Calculations on the (101̄3) surface of hexagonal CuPbY (#186) with r2SCAN meta-GGA yield a surface formation energy of 1.22 J/m².

With r2SCAN meta-GGA, we obtain for rhombohedral O₉Sc₄Sr₃ (#146) a net magnetization of 0.00 μB/atom.

Calculations on orthorhombic AlP₃Si (#62) with AFQMC on cohesion (against r2SCAN) yield an AFQMC correction to E_coh of 0.14 eV per atom.

Calculations on orthorhombic Fe₂Mg₂O₅ (#63) with r2SCAN meta-GGA yield a highest magnetic moment on any atom of 3.81 Bohr magnetons, a magnetization of 0.00 T and a ferromagnetic stabilization energy relative to the lowest competing magnetic order of -75.4 meV per magnetic atom.

Calculations on η-Ni₃Ti (#194) with r2SCAN meta-GGA yield a net magnetization of 0.00 μB/atom.

Calculations on rhombohedral thallium bismuth telluride (#166) with r2SCAN+rVV10 yield a net magnetization of 0.00 μB/atom.

With r2SCAN+U, we obtain for orthorhombic Cs₂F₆V (#63) (remark: the magnetic order is undecided) a net magnetization of 0.11 μB/atom.

With HSE06 hybrid DFT, we obtain for monoclinic CdMg₂Se₃ (#9) a computed lowest direct bandgap of 2.85 eV.

With HSE06 hybrid DFT, we obtain for monoclinic FeNa₃O₃ (#14) a computed lowest direct bandgap of 3.85 eV.

Calculations on rhombohedral Ca₅S₈Y₃ (#166) with HSE06 hybrid DFT yield a K_HSE06 of 74 GPa, a HSE06 shear modulus G of 49 GPa and an E (HSE06) of 121 GPa.

With r2SCAN meta-GGA, we obtain for ZnZr6N3 (P21/m) a ΔE_f of -1.24 eV per atom.

Calculations on tetragonal Ca₂Na (#129) with r2SCAN meta-GGA yield a calculated density of 1.39 g/cm^3, a formation energy ΔE_cp relative to the most competing phases of 25 meV atom⁻¹, a cohesive energy E_c of 1.72 eV per atom and a D(E_F) of 0.84 per eV per atom.

Calculations on RbSr(CO3)F (P-6m2) with r2SCAN meta-GGA yield a bulk modulus K of 50 GPa.

With r2SCAN+rVV10, we obtain for the (013) surface of orthorhombic S₂SeY₂ (#62) a surface formation energy of 0.82 J/m².

With r2SCAN meta-GGA, we obtain for the (110) surface of chalcopyrite CdSb₂Sn a surface formation energy of 0.45 J/m².

With r2SCAN meta-GGA, we obtain for rock-salt zirconium carbide a net magnetization of 0.00 μB/atom.

With HSE06 hybrid DFT, we obtain for rhombohedral HgMgTe₂ (#160) a computed lowest direct bandgap of 1.03 eV.

With r2SCAN meta-GGA, we obtain for perovskite O₃TiY (#62) a highest magnetic moment on any atom of 0.65 Bohr magnetons, a magnetization of 0.20 T and a ferromagnetic stabilization energy relative to the lowest competing magnetic order of 10 meV per magnetic atom. In the lab, O3TiY (Pnma) shows an ordered moment of 0.77 μB (powder, for Ti, low temperature, neutron diffraction) and a saturation moment per atom of 0.168 μB (orthorhombic GdFeO3-type perovskite, single crystal, 5 K, SQUID magnetometry).

With r2SCAN+U, we obtain for tetragonal FeO₆TaTi (#102) a G-modulus of 109 GPa and a Young modulus of 281 GPa.

Calculations on the (221) surface of CsCl-type OsTi with r2SCAN meta-GGA yield a work function of 4.11 eV.

With r2SCAN+U, we obtain for orthorhombic MoNa₃O₄ (#31) a bulk modulus K of 42 GPa.

Calculations on Y13Co2 (C2/m) with r2SCAN meta-GGA yield a highest magnetic moment on any atom of 1.33 Bohr magnetons, a magnetization of 0.00 T, a Fermi-level spin polarization magnitude of 0.00 % and a ferromagnetic stabilization energy relative to the lowest competing magnetic order of -58 meV per magnetic atom.

With r2SCAN meta-GGA, we obtain for Sr3Ni7N4 (Immm) a ΔE_f of -0.38 eV per atom.

With r2SCAN meta-GGA, we obtain for the (112̄3) surface of rhombohedral Ca₂CuPd₃ (#166) a surface formation energy of 1.14 J/m².

With r2SCAN meta-GGA, we obtain for trigonal As₄Ti₃Zr (#156) a G-modulus of 77 GPa and a Young modulus of 191 GPa.

Calculations on orthorhombic IrNZr₃ (#63) with r2SCAN meta-GGA yield a net magnetization of 0.00 μB/atom.

With PBEsol+DMFT at 600 K with a fixed double counting, paramagnetic, we obtain for orthorhombic NiSr₆ (#62) a charge gap of the paramagnetic DMFT solution of 0.0 eV, a ratio of the DMFT effective mass to the band mass of 1.00, a γ_DMFT per f.u. of 8.7 mJ/(mol K²), a largest instantaneous local magnetic moment along one axis from DMFT of 0.78 Bohr magnetons and a largest long-lived local moment along one axis in paramagnetic DMFT of 0.02 Bohr magnetons.

Calculations on rhombohedral F₈Mg₃Na₂ (#166) with HSE06 hybrid DFT yield a computed E_gap of 9.05 eV.

With r2SCAN meta-GGA, we obtain for tetragonal AgFSrTe (#129) a net magnetization of 0.00 μB/atom.

Calculations on trigonal Cd₂Cl₆Pb (#162) with HSE06 hybrid DFT yield a computed E_gap of 4.50 eV.

With r2SCAN+rVV10, we obtain for BaB2S4 (Cc) a bulk modulus K of 36 GPa.

Calculations on cubic Na₂O₃Sn₂ (#199) with r2SCAN+rVV10 yield a G-modulus of 29 GPa and a Young modulus of 69 GPa.